DFT results

orthorhombic BaSiBi2 (Cmcm) / r2SCAN meta-GGA / V/N: 31.5 Å³/atom
InVO4 (Cmcm), +3% biaxial strain in the (001) plane / DFT (PBEsol) / V/N: 14.1 Å³/atom; vs measured: unstrained InVO4 (Cmcm): volume = 13.53 Å³/atom (diffraction)
TiNBr (R-3m) / rev-vdW-DF2 / V/N: 16.2 Å³/atom; vs measured: TiNBr (Pmmn): volume = 18.26 Å³/atom (diffraction)
hexagonal manganese silicide (Mn5Si3) (P6_3/mcm) / r2SCAN meta-GGA / V/N: 10.9 Å³/atom; vs measured: volume = 12.44 Å³/atom (diffraction)
tetragonal sodium iron hydride (Na2FeH4) (I4/mmm) / DFT (PBEsol) / V/N: 9.3 Å³/atom
SrBaHfVO6 (F-43m), spins alternating (111) planes / DFT (PBEsol) / V/N: 12.7 Å³/atom
cubic intermetallic MgZrPdIn (F-43m) / DFT (PBEsol) / V/N: 18.9 Å³/atom
hexagonal intermetallic TaTiPtAl3 (P-6m2) / PET-MAD-S 1.6 (machine-learned potential) / V/N: 15.5 Å³/atom
trigonal ReSSe (P3m1) / DFT-LDA (remark: doubtful: it relaxed to a cell whose proportions differ from the given one's by over 8%) / V/N: 17.5 Å³/atom
tetragonal intermetallic Ru5Pt4 (I4/mmm), uniaxially strained by +2% along [110] / DFT (PBEsol) / V/N: 14.2 Å³/atom
monoclinic scandium hafnium vanadium carbide (ScHf2VC4) (P2/m) / BEEF-vdW / V/N: 11.6 Å³/atom
rhombohedral lithium calcium magnesium chloride (Li2CaMgCl6) (R3) / r2SCAN meta-GGA / V/N: 21.7 Å³/atom
rhombohedral intermetallic Ta3Nb5 (R32) / r2SCAN meta-GGA / V/N: 18.5 Å³/atom
monoclinic intermetallic CoNiCu4Al4 (Cm), pressure: 3 GPa / r2SCAN meta-GGA / V/N: 12.7 Å³/atom
orthorhombic Y4Sb3Bi (Fmmm) / PET-OMat-S (machine-learned potential) / V/N: 30.4 Å³/atom
rhombohedral silver copper selenide (Ag3CuSe2) (R32), (11-20) biaxial strain, ε = -1.5% / r2SCAN meta-GGA / V/N: 21.0 Å³/atom
rhombohedral silver nickel tantalum oxide (Ag2Ni3TaO8) (R-3m) / PBE+U / V/N: 12.2 Å³/atom
triclinic intermetallic Fe9Al8In4 (P1), (100) biaxial strain, ε = +2.25% / SevenNet-l3i5 (machine-learned potential) / V/N: 15.3 Å³/atom
orthorhombic intermetallic CoPd (Pmma), (001) biaxial strain, ε = -1.5% / SevenNet-l3i5 (machine-learned potential) / V/N: 13.3 Å³/atom
orthorhombic Al5P2As3 (Imm2) / MACE-MPA-0 (machine-learned potential) / V/N: 22.2 Å³/atom
HfNiGa (P-62m), +1% uniaxial strain along [0001] / MACE-MPA-0 (machine-learned potential) / V/N: 15.5 Å³/atom
tetragonal intermetallic Sc3Ni2Ag (P4/mmm) / r2SCAN meta-GGA / V/N: 17.1 Å³/atom
orthorhombic Zn4SSe3 (Amm2) / PET-OMat-S (machine-learned potential) / V/N: 22.7 Å³/atom
rhombohedral intermetallic Cd2AuZn3 (R-3m), (0001) biaxial strain, ε = +2% / SevenNet-l3i5 (machine-learned potential) / V/N: 18.2 Å³/atom
tetragonal yttrium nickel selenide (Y5NiSe4) (I4/m) / r2SCAN meta-GGA / V/N: 23.9 Å³/atom
KNaMnH6 (P42/mmc) / DFT (PBEsol) / V/N: 12.6 Å³/atom
Na2MgCl2Br2 (Cmmm) / DFT (PBEsol) / V/N: 25.6 Å³/atom
orthorhombic intermetallic NbVNi8 (Pmmm) / SevenNet-l3i5 (machine-learned potential) / V/N: 11.7 Å³/atom
trigonal NbW3S3Se5 (P3m1), (0001) biaxial strain, ε = -2% / rev-vdW-DF2 / V/N: 19.2 Å³/atom
rhombohedral intermetallic Sc4AuAg2Al (R-3m) / r2SCAN+SOC / V/N: 19.7 Å³/atom
monoclinic C4H2N4S4 (C2/c) / rVV10 / V/N: 14.1 Å³/atom; vs measured: volume = 15.05 Å³/atom (291 K, diffraction)
rhombohedral intermetallic CoAl6 (R-3m), (11-20)-layered antiferromagnetic order / DFT (PBEsol) / V/N: 14.9 Å³/atom